First-principles data

- O6 V2 Y1 (C2/m): SevenNet-0 (machine-learned potential) (remark: doubtful: it relaxed to a cell whose proportions differ from the given one's by over 8%; without LO-TO splitting) highest Γ-point phonon frequency 913 cm^-1
- In5NAs4 (I4/mmm): DFT-HSE06 computed bandgap 0.00 eV
- silyl fluoride (P21/c): r2SCAN+D3(BJ) computed bandgap 6.60 eV
- S2 Sb4 Se1 (R-3m): r2SCAN+rVV10 density 5.525 g/cm3, average nearest-neighbor distance 2.786 Å, a 4.059 Å, unit-cell edge length c 39.82 Å, average Sb-site bond length (first coordination sphere) 2.846 Å
- RhCo3C (Pm-3m), on the lattice of RhCo3N: DFT (LDA) computed bandgap 0.00 eV
- As1 Ba1 F1 Te2 (C2/m): r2SCAN+D3(BJ) (remark: doubtful: the gap is so narrow that the bands may be inverted) harmonic mean of the directional hole effective masses 1.087 m_e
- Ag2CoSiTe4 (I-42m): DFT-PBEsol magnetic moment 0.23 Bohr magnetons per atom
- C4H3N3 (Pc), +1.5% [001] uniaxial strain: rVV10 V/N 10.4 Å³ per atom [measured: unstrained C4H3N3 (Pc): volume 10.74 Å³/atom (158 K, diffraction)]
- Ag1 Cr1 K1 O4 (I-4): DFT-r2SCAN (remark: doubtful: it relaxed to a cell whose proportions differ from the given one's by over 8%) electron effective mass 1.48 m_e
- Ag2CoGeSe4 (Pmn21): HISS (remark: not the ground state; doubtful) computed bandgap 1.61 eV
- Cu3IrIn8 (Pm-3m): PET-OMat-S (machine-learned potential) bulk modulus 60 GPa
- SrTiF6 (R-3m), on the lattice of SrCrF6: DFT-r2SCAN computed bandgap 4.95 eV
- YGaI2Cl2 (P-1), -1% biaxial strain in the (001) plane: TM computed direct gap Eg,dir 1.715 eV
- Fe1 Ge2 Mn1 Y1 (I-4m2): DFT-PBEsol V/N 15.8 Å³ per atom
- Nb6Mg3Ag (Amm2): DFT-PBEsol frequency of the lowest Γ-point optical mode (negative values denote imaginary frequencies) 67.63 cm^-1
- krypton (Im-3m): HSE06+D3 (remark: doubtful) harmonic mean of the directional hole effective masses 2.877 m_e